DFT results

When CsAu (Pm-3m) is measured, the volume is 38.60 Å³/atom (293 K, diffraction). At the DFT-LDA level, B2 caesium auride shows a cell volume per atom of 33 Å³/atom.
At the PET-OMat-S (machine-learned potential) level, intermetallic Au$_7$Ag$_3$Sn$_2$Bi$_3$ in P3m1 (at 4.5 GPa) shows a cell volume per atom of 22 Å³/atom.
According to rev-vdW-DF2, GeAs2S2Te2 in R-3m has a cell volume per atom of 23 Å³/atom.
At the PW91 level, CdAs2 in I4122 (+2% biaxial strain in the (001) plane) shows a cell volume per atom of 27 Å³/atom.
At the GGA-PBEsol level, the platinum palladium tin silicide PtPdSnSi in Pmc2$_1$ (-1% biaxial strain in the (010) plane) shows a cell volume per atom of 17 Å³/atom.
According to GGA-PBEsol, Na$_2$Mg$_2$CS in P4mm has a cell volume per atom of 18 Å³/atom.
Experimentally, unstrained LuRu3B2 (P6/mmm) has a volume of 12.88 Å³/atom (diffraction). According to GGA-PBEsol, the lutetium ruthenium boride LuRu$_3$B$_2$ in P6/mmm (+3% biaxial strain in the (0001) plane) has a cell volume per atom of 13 Å³/atom.
According to MACE-MPA-0 (machine-learned potential), RuCrCN in P6$_3$mc has a cell volume per atom of 9 Å³/atom.
According to GGA-PBEsol, AlVO3 in Pm-3m has a cell volume per atom of 9 Å³/atom.
At the DFT-LDA level, KGeAsCl$_2$ in P$\bar{6}$m2 (at 4.5 GPa) shows a cell volume per atom of 24 Å³/atom.
At the PET-OMat-S (machine-learned potential) level, the cobalt nickel silicide Co$_2$NiSi$_6$ in P$\bar{3}$m1 (-1.5% biaxial strain in the (0001) plane) shows a cell volume per atom of 13 Å³/atom.
According to DFT-LDA, MgNi2Zn in Fm-3m has a cell volume per atom of 12 Å³/atom.
According to PBEsol+SOC, Hg2SbI in P-6m2 (at 0.5 GPa) has a cell volume per atom of 28 Å³/atom.
At the GGA-PBEsol level, MnPtNi2 in Pmm2 (-1% biaxial strain in the (001) plane) shows a cell volume per atom of 12 Å³/atom.
At the PBE+D3(BJ) level, Na$_2$CuClBr$_2$ in P3m1 shows a cell volume per atom of 22 Å³/atom.
Experiment gives Cd2V2O7 (P-1) a volume of 12.79 Å³/atom (296 K, diffraction). According to PET-OMat-S+D3(BJ) (machine-learned potential), Cd2V2O7 in Fd-3m has a cell volume per atom of 11 Å³/atom.